rhombohedral Bi₂Se₃ | r2SCAN+rVV10 | bulk modulus 34 GPa [expt.: bulk modulus = 53 GPa (rhombohedral tetradymite, 300 K, high-pressure powder XRD)]
scheelite HfGeO₄ | DFT-r2SCAN | volume 10.3 Å³/atom [expt.: volume = 10.34 Å³/atom (diffraction)]
AlB2-type MgB₂ (P6/mmm) | LAK | elastic constant C33 284 GPa | elastic constant C44 80.4 GPa | elastic constant C66 203 GPa
lacunar spinel GaNb₄S₈ | DFT-r2SCAN | formation energy -1.20 eV/atom
γ-TiAl (P4/mmm) | r2SCAN+D3 | isotropic shear modulus 81.8 GPa | isotropic Young's modulus 202 GPa | isotropic Poisson's ratio 0.234 | elastic constant C11 227 GPa | elastic constant C12 61.5 GPa | elastic constant C13 92.2 GPa [expt.: TiAl (γ, P4/mmm): shear modulus = 70.1 GPa, Young's modulus = 185 GPa (298 K), Poisson's ratio = 0.238]
HgCr2S4 (Fd-3m), on the r2SCAN structure | r2SCAN+DMFT at 600 K, paramagnetic | calculated band gap 1.50 eV [expt.: optical gap = 1.4 eV (spinel, 298 K)]
zinc blende InP | PBE0 | TO phonon at Γ 302 cm⁻¹ [expt.: zone-centre TO phonon = 307 cm⁻¹ (zincblende, 298 K)]
EuRu₄Sb₁₂ (Im-3) | HSEsol | lattice constant a 9.211 Å [expt.: a = 9.282 Å (filled skutterudite)]
rock salt NaF | HSE06+D3 | volume 11.8 Å³/atom [expt.: volume = 12.44 Å³/atom (303 K, diffraction)]
rock salt CsF | DFT-PBE | lattice constant a 6.118 Å [expt.: a = 6.01 Å (rock-salt, 298 K)]
RbFeMo₂O₈ (P-3m1) | PBE+U (remark: the highest of several in any direction) | LO phonon at Γ 938 cm⁻¹
alpha-Na₂B₄O₇ | DFT-r2SCAN | lattice constant a 6.517 Å | lattice constant b 8.614 Å | lattice constant c 10.451 Å | cell angle α 93.11 degrees | cell angle β 94.79 degrees | cell angle γ 90.56 degrees
pyrite-type ZnS₂ | PBE0 | calculated least direct gap 3.65 eV
LiGdF4 (I41/a) | optB86b-vdW | formation energy -3.86 eV/atom
Ta₄AlC₃ MAX phase | OFR2 (remark: the same as without the splitting, since it is a metal in OFR2) | highest phonon at Γ with LO-TO splitting 708 cm⁻¹
ErCl₃ (C2/m) | PBE+D3 | volume 29.6 Å³/atom